Calculated properties

Compound, Symmetry, Case, Functional, Remark, Average volume per atom [Å^3/atom], measured
cubic Y₃InN, #221, -, rMS-RPBEl, -, 23, -
InAlPSb, Pmm2, at 6 GPa, r²SCAN, -, 25, -
monoclinic AgSbS, #12, -, LDA, doubtful: it relaxed to a cell whose proportions differ from the given one's by over 8%, 22, -
SrAu5, F-43m, -, r²SCAN, -, 21, SrAu5 (P6/mmm): volume 21.10 Å³/atom (diffraction)
orthorhombic SnSi₄C, #44, at 4 GPa, PET-OMat-S (machine-learned potential), -, 18, -
SnGe3Si6, Imm2, +3% biaxial strain in the (100) plane, r²SCAN, -, 23, -
monoclinic BaSnO₃, #12, -, r²SCAN, -, 17, BaSnO3 (Pm-3m): volume 13.87 Å³/atom (diffraction)
tetragonal Ti₃RuCN₃, #99, -, GGA-PBEsol, -, 10, -
tetragonal CuInSiSe₄, #82, -, r²SCAN, -, 25, -
Ga2SeS, P3m1, -, r2SCAN+D3(BJ), -, 23, -
monoclinic Cs₃KAu₂P₂, #6, -, MS1, -, 35, -
tetragonal SrMo₂O₄, #141, -, GGA-PBEsol, -, 12, -
rhombohedral Ga₂B₂P₃Sb, #160, -, vdW-DF2, -, 19, -
tetragonal LaAuAlSi₂, #107, -, r2SCAN+D3(BJ)-ATM, -, 20, -
Ca4GeP, P4/mmm, -, LDA, -, 27, -
RaPbSe2, R-3m, -, SOGGA, -, 33, -
rhombohedral Cd₅S₂Se₂Te, #160, -, GGA-PBEsol, -, 28, -
tetragonal Ba₅Mg, #123, -, GGA-PBEsol, -, 52, -
rhombohedral Cd₅S₂Se₃, #160, -, r2SCAN+SOC, -, 27, -
cubic Pt₄AlGa₃Ge₄, #215, -, r2SCAN+SOC, -, 18, -
trigonal AsP, #164, at 6 GPa, HSE06+D3(BJ), -, 18, -
orthorhombic Ti₃VC₃N, #38, -, GGA-PBEsol, -, 9, -
orthorhombic ZnGa₂O₄, #63, -, r2SCAN+D3(BJ)-ATM, -, 9, -
Ta7Mo, Cmmm, -, EAM (force field), -, 18, -
TiCo2Ni, P4/mmm, -, MACE-MPA-0 (machine-learned potential), -, 12, -
rhombohedral YAgSeTe, #166, -, PET-OMat-S (machine-learned potential), -, 28, -
cubic Al₃BN₄, #215, at 4.5 GPa, PET-OMAD-S (machine-learned potential), -, 9, -
tetragonal TaPt₈, #139, [100] axis strained uniaxially by +1.6%, r²SCAN, -, 15, -
tetragonal TiNbIn₂, #123, -, GGA-PBEsol, -, 19, -
rhombohedral Pt₃SO₅, #146, -, r2SCAN+D3(BJ), -, 13, -
orthorhombic Ta₂Nb₂AsSb₃, #25, -, HSE06, -, 20, -
CaMgAl, Imma, -, optB88-vdW, -, 24, -